Calculated properties

PBEsol predicts that YbCl2 [Pbca] has a lattice constant a of 6.565 Å, a lattice constant b of 12.821 Å and a lattice constant c of 6.815 Å. In the lab, YbCl2 (Pbca) shows a = 6.7, b = 13.18, c = 6.96 Å (diffraction, on the paper's own axes).
MS2 predicts that ulexite (NaCaB₅O₆(OH)₆·5H₂O) has a lattice constant a of 6.667 Å, a lattice constant b of 8.812 Å, a lattice constant c of 12.853 Å, a cell angle α of 105.32 degrees, a cell angle β of 90.40 degrees and a cell angle γ of 109.30 degrees.
optB88-vdW gives BaFe2Se3 [Pnma] a formation energy of -0.90 eV/atom.
revTPSS predicts that hcp yttrium [P6₃/mmc, hexagonal] has a volume of 32.3 Å³/atom. In experiments on it, the volume is 33.79 Å³/atom (diffraction).
r²SCAN predicts that Zn2SiO4 [R-3] has a lattice constant a of 13.942 Å and a lattice constant c of 9.289 Å. As measured, it has a = 13.94, c = 9.3 Å (willemite, 298 K).
r2SCAN+rVV10 gives kagome-staircase nickel orthovanadate an elastic constant C33 of 247 GPa, an elastic constant C44 of 65.4 GPa and an elastic constant C66 of 71.6 GPa.
rVV10 gives ilmenite FeTiO3 [R-3] a computed band gap of 0.00 eV.
LAK gives alpha-stannous sulfide [Pnma, orthorhombic] a longitudinal speed of sound of 2.89 km/s, a transverse speed of sound of 1.70 km/s and a Debye temperature of 179 K. When SnS (Pnma) is measured, the longitudinal speed of sound is 3715 m/s (ultrasonic pulse echo), the transverse speed of sound is 1701 m/s (ultrasonic pulse echo) and the Debye temperature is 190 K (effective lattice temperature seen by Sn, high-temperature region, 119Sn Mössbauer recoil-free fraction).
r2SCAN+rVV10 predicts that Co2VGa [Fm-3m] has a magnetic moment of 0.50 μB/atom. Experimentally, it has a saturation moment per atom of 0.48 μB (L2_1 Heusler).
PBE0 gives orthorhombic AgIO₃ (silver(I) iodate) [Pca2₁, orthorhombic] a volume of 16.4 Å³/atom. Experiment gives AgIO3 (Pca21) a volume of 15.94 Å³/atom (diffraction).
LDA gives SrB4O7 [Pmn21] a formation energy of -3.00 eV/atom. Experimentally, it has a formation enthalpy of -3332.6 kJ/mol (orthorhombic, 298 K).
vdW-DF-cx gives cubic cadmium(II) telluride a formation energy of -0.34 eV/atom. When it is measured, the formation enthalpy is -102 kJ/mol (298 K).